1. Br6Cs2IrLi (space group P-3m1): r2SCAN lowest optical phonon at the zone centre (negative if imaginary) 39.16 cm⁻¹, mean electronic relative permittivity 3.343, long-wavelength refractive index (mean over directions) 1.828, birefringence (extraordinary less ordinary index) 0.000
2. chalcopyrite CdGeAs2 (space group I-42d): MACE-MPA-0+D3(BJ) (machine-learned potential) lowest optical phonon at the zone centre (negative if imaginary) 31.10 cm⁻¹
3. Nb2Ta4W3 (space group P-3m1): HSE06 lowest optical phonon at the zone centre (negative if imaginary) 93.91 cm⁻¹
4. MoPt2 (space group Immm), +1.6% biaxial strain in the (100) plane: PET-OMat-S (machine-learned potential) lowest optical phonon at the zone centre (negative if imaginary) 93.84 cm⁻¹
5. HgMg3S4 (space group Cmmm), shear strain of +5.4% between the [100] and [010] directions: HISS lowest optical phonon at the zone centre (negative if imaginary) 60.64 cm⁻¹
6. tetragonal silver indium sulfide, uniaxial [100] strain of -1%: SevenNet-0 (machine-learned potential) lowest optical phonon at the zone centre (negative if imaginary) 33.61 cm⁻¹
7. AsNb4O16Sb3 (space group P1): PBEsol lowest optical phonon at the zone centre (negative if imaginary) 48.48 cm⁻¹, mean electronic relative permittivity 6.063, long-wavelength refractive index (mean over directions) 2.462
8. TiMo2 (space group Cmmm): r2SCAN lowest optical phonon at the zone centre (negative if imaginary) 135.2 cm⁻¹
9. Sc5Co4Ni (space group P4/mmm), +2.4% uniaxial strain along [100], other dimensions held: r2SCAN lowest optical phonon at the zone centre (negative if imaginary) 62.91 cm⁻¹
10. Zn3SnTe4 (space group I-42m): r2SCAN lowest optical phonon at the zone centre (negative if imaginary) 28.74 cm⁻¹
11. ZnPbBi2 (space group I-42d): HISS lowest optical phonon at the zone centre (negative if imaginary) 28.33 cm⁻¹
12. Cu2SnTe3 (space group Imm2), -1.6% biaxial strain parallel to (001): r2SCAN lowest optical phonon at the zone centre (negative if imaginary) 47.00 cm⁻¹
13. In3Ru2Ta3 (space group P-62m): PBEsol lowest optical phonon at the zone centre (negative if imaginary) 82.30 cm⁻¹
14. Pd5SbSc (space group P4/mmm): SevenNet-l3i5 (machine-learned potential) lowest optical phonon at the zone centre (negative if imaginary) 85.73 cm⁻¹
15. Mg2ScSn (space group P4/mmm), +2.4% biaxial (001) strain at constant perpendicular cell length: r2SCAN lowest optical phonon at the zone centre (negative if imaginary) 136.6 cm⁻¹
16. KNaNb2O6 (space group R3m): r²SCAN+D3(BJ)-ATM lowest optical phonon at the zone centre (negative if imaginary) -53.71 cm⁻¹, mean electronic relative permittivity 4.867, long-wavelength refractive index (mean over directions) 2.206, birefringence (extraordinary less ordinary index) -0.088; vs lab value: KNaNb2O6 (alloy, Amm2): electronic permittivity 4.8 (99% dense, 295 K, oscillator fit to infrared reflectivity and THz spectra); Na0.5K0.5NbO3 (alloy, Amm2): refractive index 2.23 (film, at 670 nm, along c, 298 K, approximate value, waveguide refractometry)